DFT results

* cubic lutetium thallium carbide Lu3TlC (Pm-3m, No. 221): r²SCAN shear modulus 82 GPa, Young's modulus 191 GPa
* monoclinic CaSnO2F2 (P21/c, No. 14): r²SCAN+rVV10 shear modulus 50 GPa, Young's modulus 132 GPa
* A15 Mo3Os: r²SCAN shear modulus 128 GPa, Young's modulus 337 GPa
* cubic Lu2OsIr intermetallic (Fm-3m, No. 225), spin polarization neglected: GGA-PBE shear modulus 69 GPa, Young's modulus 179 GPa
* orthorhombic ScNiIn2 intermetallic (Cmcm, No. 63), spin polarization neglected: r²SCAN shear modulus 44 GPa, Young's modulus 116 GPa
* tetragonal NiCu2Zn intermetallic (P4/mmm, No. 123): GGA-PBE shear modulus 62 GPa, Young's modulus 164 GPa
* fluorite-type NbH2 (Fm-3m): r²SCAN shear modulus 82 GPa, Young's modulus 216 GPa
* monoclinic NaNb(AsO4)2 (C2/m, No. 12): r²SCAN+rVV10 shear modulus 32 GPa, Young's modulus 78 GPa
* delta-molybdenum mononitride (P63mc, No. 186): GGA-PBE shear modulus 210.5 GPa, Young's modulus 522 GPa; vs measured: shear modulus 190 GPa (ultrasonic sound velocities)
* hexagonal strontium aluminum silicide SrAlSi (P-6m2, No. 187): r²SCAN shear modulus 43 GPa, Young's modulus 102 GPa
* NiCuZn2 (Fm-3m): r²SCAN shear modulus 40 GPa, Young's modulus 110 GPa
* cubic sodium cadmium telluride Na2CdTe (Fm-3m, No. 225): r²SCAN+rVV10 shear modulus 14 GPa, Young's modulus 36 GPa
* rhombohedral Ba4ScWReO12 (R3m, No. 160): r²SCAN shear modulus 62 GPa, Young's modulus 157 GPa
* rhombohedral vanadium chromium aluminum carbide V3Cr2Al2C3 (R-3m, No. 166): r²SCAN shear modulus 123 GPa, Young's modulus 294 GPa
* rhombohedral rubidium gold thallium arsenide Rb2Au3TlAs2 (R-3m, No. 166): r²SCAN+rVV10 shear modulus 8.3 GPa, Young's modulus 22.8 GPa
* orthorhombic lutetium nickel germanide LuNiGe2 (Immm, No. 71): r²SCAN shear modulus 60.6 GPa, Young's modulus 155 GPa
* GdMgIr4 (F-43m): r²SCAN shear modulus 41 GPa, Young's modulus 115 GPa
* tetragonal lanthanum nickel phosphide LaNi4P3 (P4/mmm, No. 123): r²SCAN shear modulus 36 GPa, Young's modulus 99.1 GPa
* monoclinic thallous selenite (Cm, No. 8): r²SCAN+rVV10 shear modulus 8 GPa, Young's modulus 22 GPa
* monoclinic vanadium diarsenide (C2/m, No. 12): r²SCAN shear modulus 102 GPa, Young's modulus 242 GPa
* quartz-type gallium(III) arsenate: r²SCAN+rVV10 shear modulus 23 GPa, Young's modulus 57 GPa
* SrCaAu2Si2 (P-3m1): r²SCAN shear modulus 34 GPa, Young's modulus 88 GPa
* ScPa3S4 (Pm-3m): r²SCAN shear modulus 49 GPa, Young's modulus 130 GPa
* rhombohedral yttrium niobium nitride YNb4N3 (R-3m, No. 166): r²SCAN shear modulus 96.6 GPa, Young's modulus 255 GPa